Calculated properties

CdZn3Se4 (Pmm2)
functional: DFT-PBEsol
calculated maximum gap around the Fermi energy: 0.939 eV
calculated energy of the lowest unoccupied state relative to the highest occupied state: 0.939 eV
experiment: CdZn3Se4 (alloy, F-43m): band gap = 2.46 eV (film, 15 K, photoluminescence)

orthorhombic Ta-V-Pd compound TaV4Pd (#65)
functional: DFT-PBEsol
density of states within about 0.4 eV of the Fermi energy: 0.980 states/eV per atom
energy of mixing ΔE_mix (reference states: V5Pd and Ta5Pd, both in space group Cmmm): 24.13 meV atom⁻¹

monoclinic Cu-Al compound Cu7Al3(100) surface (#12), 6.4 Å thick film
functional: HISS
calculated bandgap: 0.00 eV

YInI6, neutral Y-on-In antisite in a sheet, 32-atom cell
functional: DFT-HSE06
out-of-plane distance between the outermost atoms: 3.589 angstrom
average outward displacement of the defect's nearest neighbors: 0.090 angstrom
maximum change in position of a host atom: 0.119 angstrom

orthorhombic Ti-Rh compound Ti3Rh (#63)
functional: DFT-HSE06
calculated bandgap: 0.00 eV

monoclinic Ag2BrCl3 (#6)
functional: v2-sregTM
density of states within about 0.2 eV of the Fermi energy: 0.795 states/eV per atom

cubic Zr-Co-Ni-Sn compound ZrCoNiSn (#216)
functional: DFT-r2SCAN
heat of formation: -0.33 eV per atom

tetragonal potassium tetrafluorobromate (#140), neutral F vacancy, supercell size: 24 atoms
functional: DFT-r2SCAN
average outward displacement of the defect's nearest neighbors: 0.002 angstrom
maximum change in position of a host atom: 0.324 angstrom

trigonal barium tantalum titanium oxide (Ba3Ta2TiO9) (#164)
functional: DFT-r2SCAN
density of states within about 0.4 eV of the Fermi energy: 0.246 states/eV per atom

cubic CsLiO4Se(110) surface (#216), 14.4 Å thick film
functional: DFT-HSE06
valence band maximum below the vacuum level: 7.70 eV

triclinic S7SeY4 (#1)
functional: DFT-PBEsol
volume: 22.6 Å^3/atom

AuSn (Pnma), (001) surface, 8.3 Å film
functional: DFT-PBEsol
density of states within about 0.4 eV of the Fermi energy: 0.432 states/eV per atom